Calculated properties

1. jacobsite (MnFe2O4): HSE06+D3 (remark: D3 may have made this false) isotropic shear modulus 66.5 GPa, isotropic Young's modulus 178 GPa, isotropic Poisson's ratio 0.337, elastic constant C11 239 GPa, elastic constant C12 153 GPa, elastic constant C13 153 GPa
2. pyrophanite (MnTiO3), after r2SCAN+U structural relaxation: G0W0 from r2SCAN+U calculated least direct gap 3.57 eV
3. Cs2AgF4 in Cmce: r²SCAN spin moment of Ag 0.55 μB
4. cubic BaSnO3 in Pm-3m: r²SCAN bulk modulus 159 GPa; vs lab value: bulk modulus 178 GPa (cubic perovskite, powder, high-pressure x-ray diffraction)
5. PbVO3Cl in Pnma: GGA-PBE formation energy -1.90 eV per atom
6. Pd2HfIn in Fm-3m: r²SCAN volume 17.5 Å³ per atom
7. delafossite CuAlO2 in R-3m: HSE06+D3 static dielectric constant 8.3; vs lab value: static permittivity 5.5 (single crystal, along c, polarized infrared reflectance)
8. B1 AgCl: PBE0 calculated band gap 3.12 eV; vs lab value: band gap 3.25 eV
9. Mn3Sn in P6_3/mmc: r²SCAN magnetic moment 0.98 μB per atom
10. CeRhIn5 in P4/mmm: RPBE formation energy -0.43 eV per atom
11. NbBr5 in P-1: r²SCAN lattice constant a 6.711 Å, lattice constant b 7.286 Å, lattice constant c 9.849 Å, cell angle α 109.19 degrees, cell angle β 90.97 degrees, cell angle γ 116.07 degrees
12. rock-salt SrS in Fm-3m: r2SCAN0 highest phonon at Γ with LO-TO splitting 295 cm⁻¹, LO phonon at Γ 295 cm⁻¹; vs lab value: zone-centre LO phonon 284 cm⁻¹ (NaCl type)
13. Na3VB6O13 in P2_12_12_1: AM05 lattice constant a 7.742 Å, lattice constant b 10.292 Å, lattice constant c 12.822 Å; vs lab value: a = 7.736, b = 10.188, c = 12.57 Å (273 K, diffraction, on the paper's own axes)
14. Cs2ZnGe3Se8 in P2_12_12_1: vdW-DF3-opt2 lattice constant a 7.573 Å, lattice constant b 12.305 Å, lattice constant c 17.770 Å; vs lab value: a = 7.576, b = 12.619, c = 17.654 Å (293 K, diffraction, on the paper's own axes)
15. NaCl-type BaO: r²SCAN volume 21.3 Å³ per atom
16. M-type hexaferrite SrFe12O19: r2SCAN+rVV10 formation energy -1.83 eV per atom